{"formula": "rock-salt RbF", "sg": "Fm-3m", "xc": "r²SCAN0", "net spin moment [μB/atom]": 0.00}
{"formula": "HgZnSe2", "sg": "I-42d", "xc": "r²SCAN+rVV10", "mean atomic volume [Å³ per atom]": 25.4}
{"formula": "W2As3", "sg": "C2/m", "xc": "r2SCAN meta-GGA", "heat of formation [eV/atom]": -0.10}
{"formula": "YAlTeO6", "sg": "P-31c", "xc": "G₀W₀@r²SCAN (with r²SCAN's spin-orbit coupling added)", "calculated lowest direct G₀W₀ quasiparticle gap including SOC [eV]": 6.71, "calculated G₀W₀+SOC gap difference Eg(direct) − Eg(fundamental) [eV]": 0.11}
{"formula": "Y3AlC", "sg": "Pm-3m", "xc": "r²SCAN, quasi-harmonic to first order", "direction-averaged linear expansion coefficient αL(300 K) computed with the r2SCAN functional [ppm/K]": 7.51, "average linear thermal expansion coefficient from 300 to 1000 K calculated with r2SCAN [ppm/K]": 8.1, "r2SCAN-calculated mean Grüneisen constant at room temperature": 1.15, "thermal pressure coefficient αK_T at room temperature calculated with r²SCAN [MPa/K]": 1.85}
{"formula": "Hg2ZnTe3", "sg": "Imm2", "case": "temperature: 300, mass of: Hg, mass: 65.4", "xc": "Boltzmann equation in r²SCAN+rVV10, with Hg's mass set to 65.4", "directionally averaged κL at room temperature from the r2SCAN phonon BTE with one element's mass altered [W/m-K]": 1.43, "phonon thermal conductivity κph in the highest-κ direction at room temperature, from the Boltzmann equation with r2SCAN and a modified mass for one element [W/m-K]": 1.51, "minimum over directions of the lattice thermal conductivity κl at room temperature from r2SCAN Boltzmann transport with mass substitution on one element [W/m-K]": 1.31, "κ_lat anisotropy ratio (max/min) at room temperature from the r2SCAN phonon BTE with mass substitution on a single element": 1.16, "r2SCAN BTE isotope-pure κph at room temperature, averaged over directions, with one element assigned a different mass [W/m-K]": 1.43, "average frequency-normalised phonon broadening at room temperature from Boltzmann transport in r2SCAN with a modified mass for one element [%]": 4.47}
{"formula": "Sc3As2S", "sg": "C2/m", "xc": "r²SCAN+rVV10, with independent particles", "imaginary part of the film's refractive index at 365 nm": 1.76, "n_film(365 nm)": 2.84}
{"formula": "chalcopyrite copper indium disulfide", "case": "(110) surface", "xc": "r²SCAN+rVV10", "IP [eV]": 5.22, "experiment": "CuInS2 (I-42d): ionisation energy 5.05 eV"}
{"formula": "PZT 75/25 (Pb4Zr3TiO12)", "sg": "Pm", "case": "(100) surface", "xc": "r2SCAN meta-GGA", "remark": "may be polar", "specific surface energy [J/m2]": 1.06}
{"formula": "FeSi-type OsSi", "sg": "P213", "xc": "r²SCAN, at 300 K with vibrations", "r2SCAN volume at room temperature including vibrational effects [Å³ per atom]": 13.53, "experiment": "volume 13.22 Å³/atom (diffraction)"}
{"formula": "chalcopyrite copper aluminium disulphide", "sg": "I-42d", "xc": "r²SCAN's bands fitted to HSE06's (with spin-orbit coupling)", "HSE06+SOC band gap of the bands used [eV]": 3.16}
{"formula": "CaAg10Al2", "sg": "Fmmm", "xc": "r2SCAN meta-GGA", "density [g/cm^3]": 8.15, "decomposition energy (negative if stable) [meV atom⁻¹]": 20, "cohesive energy of the solid [eV/atom]": 3.03, "electronic density of states at the Fermi level N(EF) [per eV per atom]": 0.28}
{"formula": "Sr4Pd5Zn3", "sg": "Pm", "xc": "r2SCAN meta-GGA", "density [g/cm^3]": 6.72, "decomposition energy (negative if stable) [meV atom⁻¹]": 52, "cohesive energy of the solid [eV/atom]": 3.24, "electronic density of states at the Fermi level N(EF) [per eV per atom]": 0.37}
{"formula": "CsCr2Se4", "sg": "P2/m", "case": "u: 7.5, double counting: fixed, bands: r2scan, kelvin: 600", "xc": "r²SCAN+DMFT at 600 K with U = 7.5 eV and a fixed double counting", "remark": "sensitive to the assumed scattering", "thermoelectric power factor S²σ of the paramagnetic phase at 600 K from DMFT [μW/(cm K²)]": 2.8}
{"formula": "LiHfON", "sg": "I4_1md", "case": "temperature: 300, grain: 20, mass of: Li, mass: 1.0", "xc": "Boltzmann equation in r²SCAN, with Li's mass set to 1", "directionally averaged κL at room temperature from the r2SCAN phonon BTE with one element's mass altered [W/m-K]": 19.99, "r2SCAN BTE isotope-pure κph at room temperature, averaged over directions, with one element assigned a different mass [W/m-K]": 20.07, "average frequency-normalised phonon broadening at room temperature from Boltzmann transport in r2SCAN with a modified mass for one element [%]": 2.88, "relative coherence contribution to the lattice thermal conductivity at room temperature (BTE, r2SCAN, one element's mass changed) [%]": 1.55, "Γ_4ph/Γ_total of heat-carrying phonons at room temperature (r2SCAN, BTE, mass of one element changed) [%]": 16.4, "mean free path Λ50 at which the normalized cumulative κ_lat reaches 0.5 (r²SCAN BTE, one element's mass modified, T = 300 K) [nm]": 901.8}
{"formula": "AgZn2AlTe4", "sg": "I-42m", "xc": "r²SCAN, Reuss's bound at 300 K", "r2SCAN Reuss-averaged bulk modulus at room temperature [GPa]": 47.0}